Simulation summary

Calculations on Tl2ScInS4 in P-3m1 with G0W0 with spin-orbit coupling yield a theoretical E_gap of 1.25 eV.

With r²SCAN, of the electrons alone, at long wavelengths, we obtain for SrB2O4 in P2_1/c a Δn of 0.012 and an index of refraction of 1.703. In the lab, SrB2O4 (Pbcn) shows a refractive index of 1.65 (powder, at 589 nm, middle principal value, grain immersion).

With r²SCAN with the coupling to phonons, we obtain for Y4Se3S in R-3m a Sommerfeld coefficient γ (r2SCAN, SOC-corrected where applicable) of 10.91 mJ/(mol K²).

Calculations on SrCa(O2)2 in C2/m with HSE06, on the structure from r²SCAN, of the electrons alone, at long wavelengths yield a Δn (HSE06) of 0.090 and a refractive index n (HSE06) of 1.737.